Task: estimate the HSE06@PBE result for Mg5ZnSe6 (C2/m).
Answer: computed min. direct gap 2.210 eV

Task: estimate the DFT-PBEsol result for Hf3NiSi4 (Pm).
Answer: volume 16 Å3/atom

Task: estimate the DFT-r2SCAN result for MoN (P63/mmc).
Answer: lowest Γ-point phonon frequency excluding acoustic modes (imaginary reported as negative) 113.7 cm⁻¹

Q: What does PET-OMAD-S (machine-learned potential) give for MgScGaSnN4 (Pm) (+3.6% biaxial strain in the (100) plane)?
A: The volume is 14 Å3/atom.

Task: estimate the DFT (LDA) result for SnSiO4 (Cmmm) (+1% biaxial strain in the (001) plane).
Answer: ΔE vs. the undeformed cell 2.593 meV atom⁻¹ and half-trace of the in-plane stress tensor (compression negative) 4.242 GPa

Q: What does DFT-PBEsol give for Ni2PAs (P-6m2) (+3% biaxial strain in the (0001) plane)?
A: The lowest Γ-point phonon frequency excluding acoustic modes (imaginary reported as negative) is 73.58 cm⁻¹.

Task: estimate the rVV10 result for WVS2Te2 (P3m1).
Answer: net magnetic moment μ 0.1 μ_B/atom

Q: What does DFT-PBEsol give for B2CS (R3m) (at 3 GPa)?
A: The computed band gap is 0.8 eV.

Q: What does DFT-PBE give for Mg2CdSbCl3 (P4/mmm) (on the lattice of Mg2CdAsCl3)?
A: The D(E) averaged from about 0.2 eV below to about 0.2 eV above EF is 0.017 states/eV per atom, the Hill-averaged shear modulus GH is 29.63 GPa, the Hill-averaged Young's modulus is 77.45 GPa, the C11 is 123.2 GPa, the C12 is 27.97 GPa and the C13 is 38.10 GPa.

Q: What does DFT-PBE give for CaTiO2S (P3m1)?
A: The lowest Γ-point phonon frequency excluding acoustic modes (imaginary reported as negative) is 162.9 cm⁻¹.

Task: estimate the DFT-PBEsol result for Al5Sb4As (I-4).
Answer: hole eff. mass (directional harmonic avg.) 0.188 m_e, Hill-averaged shear modulus GH 30.68 GPa, Hill-averaged Young's modulus 78.01 GPa, C11 91.65 GPa and C12 36.21 GPa

Task: estimate the PET-MAD-S 1.6 (machine-learned potential) result for B2 AlRu.
Answer: volume 13 Å3/atom
In experiments on AlRu (Pm-3m), the volume is 13.39 Å³/atom (diffraction).

Task: estimate the DFT-PBEsol result for Al3SbAs2 (P3m1) (+4.5% shear strain between [11-20] and [1-100]).
Answer: computed band gap 0.4 eV

Task: estimate the BLYP result for CuMnSb (I-4m2) (+3% uniaxial strain along [110]).
Answer: computed band gap 0.0 eV
When unstrained CuMnSb (F-43m) is measured, the band gap is 0 eV (a metal, no gap).

Q: What does DFT-PBEsol give for VW (Pm-3m) (remark: doubtful)?
A: The energy difference ΔE with respect to the Cmmm ordered configuration is -7.189 meV atom⁻¹.

Q: What does DFT-PBEsol give for LiInO2 (I41/amd) (-1.2% biaxial strain in the (001) plane)?
A: The lowest Γ-point phonon frequency excluding acoustic modes (imaginary reported as negative) is 119.1 cm⁻¹, the ⟨ε∞⟩ is 4.340, the direction-averaged n(0) is 2.083 and the linear birefringence (e-ray index minus o-ray index) is 0.002.

Q: What does r²SCAN+D3(BJ)-ATM give for Ca3Ag3PAs2 (P-6) (+2.4% biaxial strain in the (0001) plane)?
A: The ΔE vs. the undeformed cell is 9.361 meV atom⁻¹ and the half-trace of the in-plane stress tensor (compression negative) is 2.950 GPa.

Q: What does PET-OMat-S (machine-learned potential) give for AuYTe2 (R3m)?
A: The ΔEf is -0.8 eV per atom.

Q: What does DFT-PBEsol give for W3MoO12 (Pmm2) (+3% uniaxial strain along [010], other dimensions held)?
A: The nearest-neighbor distance averaged over all atoms is 1.833 Å, the minimum distance from O to its nearest neighbors is 1.717 Å and the maximum first-shell O–neighbour separation r_max is 1.919 Å.

Task: estimate the DFT-PBE result for B2 AuMn (remark: not the ground state).
Answer: net magnetic moment μ 2.1 μ_B/atom

Task: estimate the DFT-PBEsol result for Sr2ZrTiO6 (P4/mmm).
Answer: volume 13 Å3/atom

Task: estimate the DFT-PBE result for ScInGaN3 (P3m1).
Answer: C33 256.2 GPa, C44 39.50 GPa, ν (Hill average) 0.326, longitudinal acoustic velocity (polycrystalline average) 6.275 km/s, vt (polycrystal) 3.189 km/s and θD from the mean sound velocity 439.7 K

Q: What does DFT-r2SCAN give for TiGeSi2O8 (P3m1) (remark: doubtful)?
A: The conduction-band effective mass is 4.88 m_e.

Task: estimate the DFT-PBEsol result for GaScO3 (R3c).
Answer: density 5.088 g/cm³, nearest-neighbor distance averaged over all atoms 1.960 Å, lattice parameter along the a axis 5.172 Å, unit cell dimension c 13.75 Å and average distance from the Sc site to its 6 nearest neighbors 2.114 Å

Q: What does DFT-r2SCAN give for AlB2-type TaB2 (P6/mmm)?
A: The density is 12.26 g/cm³, the nearest-neighbor distance averaged over all atoms is 2.002 Å, the lattice parameter along the a axis is 3.091 Å, the unit cell dimension c is 3.314 Å and the average distance from the Ta site to its 12 nearest neighbors is 2.435 Å.
Measurements on TaB2 (P6/mmm) find a density of 12.54 g/cm³ and a = 3.078 Å (hexagonal).

Q: What does DFT-PBEsol give for InAlP2 (Pmn21)?
A: The volume is 23 Å3/atom.

Task: estimate the PET-OMat-S (machine-learned potential) result for Hf2ZrMoO8 (P2) (remark: without LO-TO splitting).
Answer: highest optical phonon frequency at Γ 770 cm⁻¹

Task: estimate the PET-MAD-S 1.6 (machine-learned potential) result for Ta6CN2 (P312).
Answer: Hill-averaged shear modulus GH 122.6 GPa, Hill-averaged Young's modulus 315.2 GPa, C11 382.5 GPa, C12 143.7 GPa, C13 194.3 GPa and C33 376.1 GPa

Task: estimate the PBE0 result for beta′-MoO3 (P21/c) (+1% biaxial strain in the (001) plane).
Answer: computed band gap 3.1 eV
Experiment gives unstrained MoO3 (Pnma) a band gap of 2.9 eV (crystalline).

Task: estimate the DFT-PBEsol result for Zr3Mo2N5 (R-3m) (at 2 GPa).
Answer: volume 11 Å3/atom

Q: What does DFT-PBEsol give for EuSnN2 (P3m1) (-0.8% biaxial strain in the (0001) plane)?
A: The net magnetic moment μ is 1.7 μ_B/atom.

Task: estimate the DFT-r2SCAN result for V2NbMo2C5 (I4/mmm) (remark: doubtful: it includes the strain energy of another functional's geometry).
Answer: ΔEf -0.3 eV per atom